| compound | symmetry | system | method | average volume per atom [Å³/atom] | measured |
|---|---|---|---|---|---|
| CdVO3 | Cmcm | - | GGA-PBEsol | 16.1 | CdVO3 (Pnma): volume = 13.39 Å³/atom (diffraction) |
| CoNi2Ru | F-43m | - | GGA-PBEsol | 11.5 | - |
| lithium stannate (Li2SnO3) | C2/c | - | PET-OMat-S (machine-learned potential) | 10.1 | - |
| Bi4O4SeTe | C2/m | - | MACE-MPA-0 (machine-learned potential) | 19.8 | - |
| C3Ge2Si3Sn2 | R3m | - | DFT-LDA | 15.7 | - |
| N2TiW | R-3m | - | MACE-MPA-0 (machine-learned potential) | 9.9 | - |
| Mn2SeSO8 | Amm2 | spins ferromagnetic | GGA-PBEsol | 12.6 | - |
| CaMn2O5Sr | Pmmm | - | MACE-MPA-0 (machine-learned potential) | 12.9 | - |
| rock-salt zinc selenide | - | - | r²SCAN | 18.8 | ZnSe (F-43m): volume = 22.76 Å³/atom (diffraction) |
| Co4NiSi10 | C2/m | - | MACE-MPA-0 (machine-learned potential) | 13.0 | - |
| O3PbSn2 | P4/nmm | uniaxial [001] strain of +0.75% | rev-vdW-DF2 | 19.0 | - |
| defect chalcopyrite zinc thiogallate | - | ε_biax = -2% in the (001) plane | r²SCAN | 20.5 | - |